Simulation summary

Mg$_{7}$CdIn$_{8}$Se$_{16}$S$_{4}$ [P3m1] | HSE06+D3 | V/N: 24 Å³ per atom
La4Sb3 [I-43d] | DFT-PBEsol | V/N: 31 Å³ per atom; vs measured: volume 32.08 Å³/atom (diffraction)
AgSbTe [C2/m] | rev-vdW-DF2 | V/N: 30 Å³ per atom
C$_{5}$H$_{3}$NI$_{2}$ [Fmm2] | r2SCAN+rVV10 | V/N: 16 Å³ per atom; vs measured: volume 16.30 Å³/atom (148 K, diffraction)
Sr$_{7}$CuTi$_{6}$Ir$_{2}$O$_{24}$ [Cm] | DFT-r2SCAN | V/N: 12 Å³ per atom
Ga$_{2}$TeSe$_{2}$ [Cc] | r2SCAN+rVV10 | V/N: 26 Å³ per atom; vs measured: Ga2TeSe2 (I41md): volume 28.26 Å³/atom (diffraction)
alpha-rubidium telluride [Pnma] | DFT-r2SCAN | V/N: 47 Å³ per atom
Ba$_{7}$CaSn$_{12}$O$_{32}$ [Cm] | r2SCANh | V/N: 16 Å³ per atom
AgAu$_{8}$ [I4/mmm] | DFT-r2SCAN | V/N: 17 Å³ per atom
CoAl$_{5}$ [I4/mcm] | r2SCAN+rVV10 | V/N: 15 Å³ per atom
tin dioxide [Pbcn] | DFT-r2SCAN | V/N: 12 Å³ per atom; vs measured: SnO2 (P42/mnm): volume 11.91 Å³/atom (diffraction)
SrAlSi [P-6m2] | r2SCAN+rVV10 | V/N: 25 Å³ per atom
LaPd2Ga [Pnma] | DFT-PBEsol | V/N: 19 Å³ per atom
Ag$_{2}$CoO$_{5}$ [C2/c] | DFT-r2SCAN | V/N: 11 Å³ per atom
Hf$_{36}$P [P$\bar{3}$m1], no spin | DFT-r2SCAN | V/N: 22 Å³ per atom
Ti$_{2}$Rh$_{5}$Sn [Pbam] | r2SCAN+rVV10 | V/N: 15 Å³ per atom
LaBiOS2 [P4/nmm] | r2SCAN+rVV10 | V/N: 23 Å³ per atom
YZr$_{4}$N$_{5}$ [Immm] | DFT-r2SCAN | V/N: 12 Å³ per atom
chromium germanium telluride [R$\bar{3}$] | r2SCAN+rVV10 | V/N: 28 Å³ per atom; vs measured: volume 27.36 Å³/atom (270 K, diffraction)
BaPb$_{2}$(SO$_{4}$)$_{3}$ [P1] | DFT-r2SCAN | V/N: 14 Å³ per atom
Tl$_{2}$(SeO$_{3}$)$_{3}$ [P2$_{1}$/c] | DFT-r2SCAN | V/N: 16 Å³ per atom; vs measured: volume 15.23 Å³/atom (120 K, diffraction)
FePd3 [I4/mmm] | DFT-r2SCAN | V/N: 14 Å³ per atom
AlSiSe [R$\bar{3}$m] | DFT-r2SCAN | V/N: 24 Å³ per atom
Ti$_{2}$WGa [P4/mmm] | DFT-r2SCAN | V/N: 16 Å³ per atom